Simulation summary

SrCaO2 in P4/mmm | r²SCAN (remark: doubtful: two programs disagree under PBEsol) | lattice thermal conductivity in the c direction at 300 K 7.779 W/(m·K)
2H-WS2 in P63/mmc, +2.25% uniaxial strain along [11-20] | rev-vdW-DF2 (remark: doubtful: two programs disagree under rev-vdW-DF2) | lattice thermal conductivity in the c direction at 300 K 3.036 W/(m·K); vs experimental value: unstrained WS2 (P63/mmc): thermal conductivity 1.7 W/(m K) (along c, 295 K)
CdSnO3 (cadmium metastannate) in R3c | PBEsol (remark: doubtful: two programs disagree under PBEsol) | lattice thermal conductivity in the c direction at 300 K 6.809 W/(m·K) | direction-averaged lattice contribution to the thermal conductivity at 300 K with every element isotopically pure 7.164 W/(m·K)
2H-SnS2 in P-3m1 | rVV10 (remark: doubtful: two programs disagree under rVV10) | lattice thermal conductivity in the c direction at 300 K 2.167 W/(m·K); vs experimental value: SnS2 (P-3m1): thermal conductivity 3.45 W/(m K) (nanostructure, 16 nm, in the basal plane, 295 K, microfabricated thermoelectric measurement platform)
SiC (carborundum) in P-6m2 | r2SCAN+rVV10 (remark: doubtful: two programs disagree under rev-vdW-DF2) | lattice thermal conductivity in the c direction at 300 K 5.393 W/(m·K); vs experimental value: SiC (4H, P63mc): thermal conductivity 345 W/(m K) (single crystal, along c, 300 K, semi-insulating)
anatase (titanium(IV) oxide) | r²SCAN (remark: doubtful: two programs disagree under PBEsol) | lattice thermal conductivity in the c direction at 300 K 8.513 W/(m·K); vs experimental value: TiO2 (I41/amd): thermal conductivity 4.3 W/(m K) (film, 345 nm, along c, 295 K, time-domain thermoreflectance)
CuTl2PS2 in I-4m2 | PBEsol (remark: doubtful; metallic, and in good metals electrons carry most of the heat; the lattice part leaves out scattering by electrons, so may be too high) | lattice thermal conductivity in the c direction at 300 K 2.984 W/(m·K)
Mg2Cd3S4Te in R3m | r²SCAN (remark: doubtful) | lattice thermal conductivity in the c direction at 300 K 3.819 W/(m·K)